1. HgZn2Se3 in Cc, As on Se's site: r2SCAN+rVV10, against HSE06's band edges defect's donor level, below the conduction-band bottom 1.26 eV, defect's acceptor level, above the valence-band top 0.37 eV, defect's deepest level, from the nearer band edge 0.37 eV
2. Ir<sub>3</sub>Si<sub>2</sub> in P-3m1, Ne interstitial: r2SCAN binding energy of one added Ne atom -4.18 eV, volume that one added Ne atom takes up 7.3 Å³, change of the cell's net moment with one Ne atom added 0.00 μB
3. antiperovskite Fe<sub>3</sub>NiN: r2SCAN bulk modulus 205 GPa
4. triclinic nickel metavanadate(010): r2SCAN+U adsorption energy of H on an anion -0.41 eV
5. Pb<sub>3</sub>TiO<sub>5</sub> in P2<sub>1</sub>: a fit to the RPA's screening (on r2SCAN's bands) inverse range of the screening 1.26 Å⁻¹
6. SiP2O7 in P63/m, interstitial H: the study of a defect (r2SCAN, against HSE06's band edges) defect's formation energy in mid-gap, under the growth that favours it 2.13 eV
7. tellurium tetrafluoride in P2<sub>1</sub>2<sub>1</sub>2<sub>1</sub>: r2SCAN magnetic moment 0.00 μB per atom
8. Ba<sub>3</sub>SbN in Pnma: HSE06 calculated least direct gap 0.59 eV, calculated band gap with spin-orbit coupling 0.56 eV
9. olivine-type CaYGaO<sub>4</sub> in Pnma: r2SCAN+U, scaled to measurement energy of Mn²⁺'s emission from r2SCAN+U 1.78 eV
10. Sr2ScSbO6 in P21/c: r2SCAN density 5.58 g/cm³, energy above competing phases -94 meV/atom, cohesive energy 5.69 eV/atom; vs expt.: Sr2ScSbO6 (tetragonal): density 5.49 g/cm³
11. FeCo<sub>5</sub>(131) in Cmmm: RPBE adsorption energy of N by RPBE -0.34 eV
12. lithium zinc thiophosphate in I-4: an optimally tuned hybrid with spin-orbit coupling calculated band gap 4.69 eV; vs expt.: optical gap 3.38 eV (at an unstated temperature)
13. AgTa<sub>3</sub>O<sub>8</sub> in Ibam: a fit to the RPA's screening (on r2SCAN's bands) inverse range of the screening 1.45 Å⁻¹
14. YRhGe2 in Immm, (105) surface: r2SCAN surface energy 1.19 J/m²
15. Ge2TeSe in R-3m: G0W0@r2SCAN (with r2SCAN's spin-orbit coupling added) calculated least direct gap by G0W0 with spin-orbit coupling 0.44 eV, calculated excess of the least direct gap over the band gap by G0W0 with spin-orbit coupling 0.02 eV
16. HfTi2 in P6/mmm, (10-11) surface: r2SCAN (remark: on (10−11), O next to Hf and Ti, H to Hf) barrier to splitting adsorbed H2O in r2SCAN 0.24 eV, transition-state energy for splitting H2O in r2SCAN -0.84 eV
17. ZrTi3N4 in Pm-3m, (100) surface: BEEF-vdW, on RPBE's structures adsorption energy of O by BEEF-vdW -0.95 eV
18. CuHg<sub>2</sub>AlS<sub>4</sub> in I-4, H interstitial: r2SCAN, against HSE06's band edges formation energy of interstitial H⁺ at the valence-band top 0.37 eV
19. CePdSn in P-62m: r2SCAN (remark: the magnetic order is undecided) largest atomic moment 1.00 μB, magnetisation 0.00 T, size of the spin polarisation at Fermi level 0.00 %, lead of parallel spins over the best other order 0.0 meV per magnetic atom
20. NaSmO<sub>2</sub> in I4<sub>1</sub>/amd: HSE06 (remark: 4f levels left out) calculated least direct gap 5.28 eV
21. Ti<sub>2</sub>Sn<sub>3</sub>O<sub>10</sub> in Cmm2: HSE06 calculated least direct gap 3.59 eV, calculated band gap with spin-orbit coupling 3.60 eV
22. Ti3P-type Nb<sub>3</sub>Si: r2SCAN volume 17.0 Å³ per atom; vs expt.: volume 16.95 Å³/atom (diffraction)
23. AgIrTe4 in P21/c: r2SCAN density 8.78 g/cm³, energy above competing phases 36 meV/atom, cohesive energy 3.36 eV/atom, states at Fermi level 0.20 per eV per atom
24. spinel copper cobalt sulfide: r2SCAN volume 15.0 Å³ per atom; vs expt.: volume 15.14 Å³/atom (diffraction)
25. AlB2-type BaGa<sub>2</sub>(10-11): r2SCAN work function 2.90 eV
26. Ba<sub>3</sub>In<sub>2</sub>P<sub>4</sub> in C2/c: r2SCAN+rVV10 magnetic moment 0.00 μB per atom
27. RbCO in I4/mmm: HSE06 calculated least direct gap 3.52 eV, calculated band gap with spin-orbit coupling 3.50 eV
28. Ba<sub>2</sub>HfO<sub>4</sub> in I4/mmm, vacancy on the O sublattice: r2SCAN+rVV10, against HSE06's band edges defect's donor level, below the conduction-band bottom 0.73 eV, defect's deepest level, from the nearer band edge 2.10 eV
29. MnGe<sub>2</sub>Te<sub>4</sub>(0001) in R-3m: r2SCAN+rVV10 surface energy 0.17 J/m²
30. SmAuAs<sub>2</sub> in Pnma: r2SCAN volume 21.4 Å³ per atom
31. In<sub>16</sub>BiAs<sub>15</sub> in I-43m: HSE06 (remark: without spin-orbit coupling) calculated band gap 0.25 eV
32. Ni<sub>2</sub>Ir in Cmcm: r2SCAN magnetic moment 0.67 μB per atom